Simulation summary

Within PBEsol, Te-site Bi in MoSe₂Te₂W [P6̄m2] (on 1 of 8 sublattice sites) is found to have a calculated gap between the highest occupied and lowest unoccupied levels of 0.000 eV. Within SevenNet-l3i5 (machine-learned potential), KNaZn2F6 [Fm-3m] is found to have a shear modulus (VRH average) of 32.62 GPa, an E_VRH of 85.12 GPa, a highest Γ-point phonon frequency of the simulation cell of 511.8 1/cm, a ν (Hill average) of 0.305, a longitudinal wave velocity of the polycrystalline aggregate of 5.592 km/s and a vt (polycrystal) of 2.963 km/s. A (110) slab of AlCdCuMn [P4mm] (6.0 Å thick) was studied in LDA, where its work function equals 4.5 eV. Br-site Te in BrIn [Cmcm] (on 1 of 12 sublattice sites) was studied in LDA (remark: doubtful: it includes the strain energy of another functional's geometry), where its energy of substitution equals 1.5 eV. Nb₂O₈ScY [P2] was studied in r2SCAN, where its formation enthalpy equals -3.4 eV atom⁻¹. Al-site Sn (5-fold site) in Al₂O₅Si [Pnnm] (on 1 of 8 sublattice sites) was studied in PBE, where its a-axis lattice constant equals 8.232 Å, its cell parameter along the b axis equals 8.174 Å, its unit cell dimension c equals 5.659 Å, its average nearest-neighbor distance at the 5-coordinate dopant site equals 2.127 Å and its relative change in volume per atom equals 7.809 %. The (100) surface of BaAl2Te4 [I422] (16.9 Å film) was studied in r2SCAN, where its electron affinity (EA) equals 3.6 eV. Within PBE, a (101̄0) slab of NZr [P6₃/mmc] (11.0 Å thick) (remark: doubtful: it includes the strain energy of another functional's geometry) is found to have a surface energy σ of 2.0 J/m^2. Within r2SCAN+rVV10, the (100) surface of epsilon-Cu3Sn [Pmmn] (4.3 Å film) (remark: doubtful: it includes the strain energy of another functional's geometry) is found to have a surface energy σ of 1.2 J/m^2. ordered PbSe₀.₅Te₀.₅ [R3̄m] was studied in LDA, where its cell volume per atom equals 29 Å³/atom. BNi₂ [I4/mcm] was studied in PBE, where its density of states within about 0.4 eV of the Fermi energy equals 0.623 states/eV per atom. YBCO (YBa2Cu3O7) was studied in PBE (remark: doubtful), where its density of states within about 0.4 eV of the Fermi energy equals 0.334 states/eV per atom. Experiment gives bulk N4Si3 (amorphous) a band gap of 5.0 eV (stoichiometric). A (0001) slab of beta-N₄Si₃ [P6₃/m] (4.4 Å thick) was studied in PBEsol, where its calculated Eg equals 1.3 eV. Within r2SCAN+rVV10, a (100) film of GeTe (about 12 Å thick, with Cd for the outermost Ge) is found to have a work function of 4.6 eV. When the (001) surface of CTi (Fm-3m) is measured, the work function is 3.8 eV ((001) face, experiment quoted from Oshima et al.). Within r2SCAN+rVV10, a (001) slab of cubic CTi (12.9 Å thick) is found to have a work function of 4.6 eV. A free-standing 2D crystal of MoSTe [R3m] (1 monolayer) was studied in PBE+D3(BJ), where its ⟨dNN⟩ equals 2.519 Å, its geometric thickness (center to center of the outermost atoms) equals 3.391 Å and its a-axis lattice constant equals 3.326 Å. Within r2SCAN, the (11-20) surface of Ga2AlP2As [P3m1] (5.9 Å film) is found to have a calculated direct band gap of 0.834 eV. Within PBEsol, a (010) slab of ordered Ge₀.₅Si₀.₅O₂ [Cc] (8.9 Å thick) (remark: doubtful: it includes the strain energy of another functional's geometry) is found to have a surface energy σ of 1.5 J/m^2. A (110) slab of N₅Nb₂Ti₃ [I4/mmm] (8.6 Å thick) was studied in PBE, where its density of states within about 0.2 eV of the Fermi energy equals 0.403 states/eV per atom. Within PBE, a neutral C interstitial in C14 ZrAl2 [P63/mmc] (36-atom cell, Al-rich) is found to have a ΔEf of 1.8 eV. SeSnTeZn [R3m] was studied in rev-vdW-DF2, where its formation enthalpy equals -0.4 eV atom⁻¹. CdO₄SiZn [I2₁2₁2₁] was studied in r2SCAN, where its calculated Eg equals 2.7 eV. CSi₄Sn [P1] was studied in PBE (remark: doubtful: the gap is so narrow that the bands may be crossed or inverted), where its calculated Eg equals 0.1 eV. As measured, Bi2Te3 (R-3m) has an electron affinity of 5.2 eV. A sheet of Bi2Te3 [R-3m] (3 layers) was studied in LDA, where its electron affinity (EA) equals 4.7 eV. Within MS2, ordered NiP₀.₅As₀.₅ [P6̄m2] is found to have a density of states within about 0.2 eV of the Fermi energy of 0.396 states/eV per atom and a mean carrier speed at the Fermi energy of 6.244 10⁵ m/s. Within PBE, ordered Cd₀.₂₅Hg₀.₇₅Se [P4̄3m] is found to have a calculated Eg of 0.0 eV. Within LDA, the neutral C vacancy in CSi₇ [P4̄3m] (in the silicon-rich limit, using a cell of 32 atoms) (remark: doubtful: it includes the strain energy of another functional's geometry) is found to have a ΔEf of 3.0 eV. Within HSEsol, the (11-20) surface of CuPt-ordered InGaAs2 [R3m] (8.4 Å film) is found to have an electron affinity (EA) of 3.8 eV. Within PW91, Ba₂O₆TiZr [Fm3̄m] is found to have a formation enthalpy of -3.5 eV atom⁻¹. GaIn₂P₃ [P3m1] was studied in PBEsol, where its a-axis lattice constant equals 4.052 Å and its unit cell dimension c equals 9.943 Å. A neutral O vacancy (site 2 of 6) in La3YO6 [P3m1] (30-atom cell, from the pure elements) was studied in MACE-MPA-0 (machine-learned potential), where its ΔEf equals 5.7 eV. As measured, SSn (Pnma) has a smallest direct gap of 1.23 eV (20 K, photoreflectance). Within HSE06@PBE, α-SSn [Pnma] is found to have a calculated direct band gap of 1.591 eV.